DFT results

With r²SCAN, we obtain for Ba6AgInN2 (Cm) a max. atomic moment of 0.24 μ_B, a μ_0M_s of 0.02 T, a magnitude of the spin polarization at the Fermi level of 15 % and an E(lowest non-FM order) − E(FM) of 24.8 meV per magnetic atom. With r2SCAN+D4, we obtain for HgV₂O₆ (mercury(II) metavanadate) (C2/m, No. 12) a net magnetic moment μ of 0.0 μB/atom. Calculations on Sr2TaN3 (Cmc21) with r2SCAN+rVV10 yield a mean refractive index change per unit pressure of 4.62 10⁻³ per GPa, a stress-optical constant C_max of 4.83 per TPa, a max. AOFM for longitudinal acoustic waves of 8.55 10⁻¹⁵ s³/kg and a maximum n⁷p²/(ρv) for Brillouin scattering of 257 10⁻⁹ m² s/kg. Calculations on BaS₂ (barium disulfide) (C2/c, No. 15) with HSE yield a calculated bandgap of 2.7 eV. In experiments on BaS2 (C2/c), the band gap is 2.72 eV (nanostructure, diffuse reflectance).